Formula; Symmetry; System; experimental value; Method; Remark; Calculated smallest direct gap [eV]
tetragonal ordered In₀.₈Al₀.₂As; I4̄; on the lattice of In4AlP5; -; PBEsol+D3; -; 0.633
tetragonal BaSiN₂; I4̄2d; +1.6% biaxial strain in the (110) plane; unstrained BaSiN2 (Cmce): band gap = 4.1 eV (powder, diffuse reflectance); RS-DDH; -; 3.924
rhombohedral ordered Mg₀.₇₅Hg₀.₂₅Se; R3̄m; -; -; GGA-PBEsol; doubtful: the gap is so narrow that the bands may be crossed or inverted; 0.535
tetragonal KCaAs (potassium calcium arsenide); P4/nmm; -; -; DD-RSH-CAM; -; 2.517